Crystal & Symmetry & Case & measured & Theory & Remark & net magnetization [μB per atom] \\
\hline
MnFePtNi & Pmmm & -3% uniaxial strain along [100] & - & TPSS & - & 1.87 \\
CoMnPd & P3m1, no. 156 & - & - & GGA-PBEsol & - & 1.69 \\
Ta5CrC6 & Cmmm & - & - & GGA-PBE & - & 0.16 \\
AuFe$_{2}$Ni$_{2}$Pt$_{3}$ & Pmm2, no. 25 & - & - & SCAN & - & 1.22 \\
FeCoNi & Amm2 & +3% biaxial strain in the (001) plane & unstrained Fe0.333Co0.333Ni0.333 (alloy, Fm-3m): saturation moment per atom 1.702 μB (5 K, SQUID magnetometry) & GGA-PBE & - & 1.62 \\
Al$_{2}$CoCu & P4mm, no. 99 & - & - & r2SCAN meta-GGA & - & 0.22 \\
Mn$_{2}$As (dimanganese arsenide) & P$\bar{6}$2m, no. 189 & - & - & LAK & - & 2.15 \\
NaCrSe2 & C2/m & at 1 GPa & NaCrSe2 (R-3m) at ambient pressure: saturation moment per atom 0.75 μB (single crystal, in a saturating field, 2 K, SQUID magnetometry) & GGA-PBEsol & not the ground state & 0.00 \\
CoLa$_{4}$O$_{8}$Pd & C2/m, no. 12 & - & - & GGA-PBE & - & 0.17 \\
Ba$_{2}$Mn$_{3}$O$_{10}$Sr$_{2}$ & I4/mmm, no. 139 & - & - & PBE+U & - & 0.61 \\
La$_{2}$MnO$_{6}$Ti & Fm$\bar{3}$m, no. 225 & - & - & GGA-PBEsol & - & 0.10 \\
CuO$_{16}$P$_{4}$V$_{3}$ & Pm, no. 6 & - & - & r2SCAN meta-GGA & - & 0.25 \\
Mn6PbO8 & Fm-3m & - & - & r2SCAN meta-GGA & - & 1.73 \\
CdFeIn$_{8}$ & C222, no. 21 & +5.4% shear strain between [010] and [100] & - & GGA-PBE & - & 0.17 \\
AuInMnNi & P4$_{2}$/mmc, no. 131 & - & - & DFT-LDA & - & 0.94 \\
Gd3Os2Ge3 & Cmcm & - & - & PBE+U & - & 0.00 \\
FeLi$_{2}$MnO$_{4}$ & C2/c, no. 15 & - & - & r2SCAN meta-GGA & - & 0.12 \\
Ni$_{3}$Pd & Cmmm, no. 65 & -3.6% biaxial strain in the (100) plane, other dimensions held & unstrained Ni0.75Pd0.25 (alloy, Fm-3m): saturation moment per atom 0.59 μB & GGA-PBE & - & 0.55 \\
Eu2Ni3Ge2 & Pmma & - & - & PBE+U & - & 2.06 \\
CrF$_{6}$Rb$_{2}$ & Fm$\bar{3}$m, no. 225 & +3% biaxial strain in the (001) plane & - & GGA-PBE & - & 0.22 \\
Fe$_{4}$Mn & I4/mmm, no. 139 & +1% biaxial strain in the (001) plane & - & WC & doubtful & 1.39 \\
TiBiSc2O6 & R3 & on the lattice of TiBiFe2O6 & - & GGA-PBE & - & 0.10 \\
FePd (iron palladium) & R$\bar{3}$m, no. 166 & - & Fe0.5Pd0.5 (alloy, Fm-3m): saturation moment per atom 1.604 μB & GGA-PBEsol & - & 1.59 \\
Ba$_{2}$Cr$_{2}$O$_{7}$Si & P2$_{1}$, no. 4 & - & - & PBE+U & - & 0.50 \\
La$_{3}$O$_{6}$Ti & P$\bar{6}$2m, no. 189 & - & - & HSEsol & - & 0.09 \\
rock-salt VO & Fm-3m & on the lattice of VN & - & GGA-PBE & - & 0.00 \\
CrN$_{2}$Ta & Imm2, no. 44 & on the lattice of TaNbN2 & - & vdW-DF-cx & - & 0.23 \\
BiO$_{6}$Pb$_{2}$V & P4/mmm, no. 123 & - & - & TPSS & not the ground state & 0.10 \\
AlLa$_{2}$NiO$_{6}$ & P4/mmm, no. 123 & - & - & DFT-LDA & doubtful & 0.02 \\
CaGd$_{2}$OS$_{3}$ & Pnma, no. 62 & - & - & PBE+U & - & 2.00 \\
Ba$_{2}$MnO$_{6}$V & P4/mmm, no. 123 & - & - & HSE06 hybrid DFT & - & 0.40 \\
BiNi & P6$_{3}$/mmc, no. 194 & on the lattice of BiPd & - & GGA-PBE & - & 0.00 \\